Simulation summary

Formula & Space group & System & Functional & Remark & Result & experiment \\
\hline
CdAs2PbO6 & R3 & - & GGA-PBEsol & - & lowest zone-center optical phonon frequency (negative if imaginary) 58.48 1/cm; orientationally averaged electronic relative permittivity ε$_r$,∞ 4.849; static refractive index n(0) averaged over directions 2.202 & - \\
monoclinic ordered PbSe$_{0.5}$Te$_{0.5}$ & C2/m & - & GGA-PBEsol & - & computed E$_{gap}$ 0.40 eV & PbSe0.5Te0.5 (alloy, Fm-3m): band gap = 0.3 eV (300 K, optical gap) \\
trigonal CoBi$_2$O$_6$ & P$\bar{3}$1m & +0.8% uniaxial strain along [0001] & r²SCAN & doubtful: two programs disagree under PBEsol & lattice parameter c 4.422 Å; average distance from each atom to its closest neighbor 2.122 Å; shortest bond length from O to its first coordination sphere 2.120 Å; d$_{max}$ from O to its first coordination shell 2.131 Å; average strain perpendicular to the loading direction -0.179 % & - \\
InGaAl3P5 & R3m & - & HISS & - & computed direct gap E$_g$,dir 2.579 eV & - \\
tetragonal BaNi$_2$P$_2$ & I4/mmm & at 4.5 GPa & optPBE-vdW & - & density of states within about 0.2 eV of the Fermi energy 0.745 states/eV per atom & - \\
cubic BaWF$_6$ & Fm$\bar{3}$m & - & SevenNet-l3i5 (machine-learned potential) & - & lowest zone-center optical phonon frequency (negative if imaginary) 23.36 1/cm & - \\
cubic MgTaIr$_2$ & Fm$\bar{3}$m & - & GGA-PBEsol & - & V/N 15.3 A^3/atom & - \\
orthorhombic MgZr$_3$Ir$_2$NiAl$_2$ & Amm2 & - & GGA-PBEsol & - & Debye temperature derived from elastic moduli 349.3 K & - \\
TlSnBr3 & R-3 & on the lattice of TlSnCl3 & MVS & - & computed direct gap E$_g$,dir 2.845 eV & - \\
monoclinic Na$_3$Mg$_2$BiO$_6$ & C2/m & - & LDA & - & V/N 11.2 A^3/atom & - \\
trigonal TiSn$_2$O$_6$ & P$\bar{3}$1m & - & r²SCAN & - & V/N 11.3 A^3/atom & - \\
tetragonal TiAg & P4/mmm & - & LDA & - & density of states within about 0.2 eV of the Fermi energy 1.123 states/eV per atom; mean Fermi velocity ⟨v$_F$⟩ 3.855 10⁵ m/s & - \\
rhombohedral Pb$_2$TeBr$_2$ & R$\bar{3}$m & - & r²SCAN+rVV10 & without LO-TO splitting & ω$_{max}$(Γ) 133 1/cm & - \\
hexagonal lanthanum sesquioxide & P$\bar{3}$m1 & +2% uniaxial strain along [1-100] & vdW-DF-cx & - & strain energy per atom 2.121 meV per atom; σ (uniaxial, tension positive) 2.064 GPa & - \\
tetragonal MgCdGe$_2$As$_4$ & I$\bar{4}$ & +1% uniaxial strain along [100] & BLYP & - & computed direct gap E$_g$,dir 0.183 eV & - \\
orthorhombic Ga$_2$AlN$_2$P & Imm2 & - & GGA-PBEsol & - & V/N 13.7 A^3/atom & - \\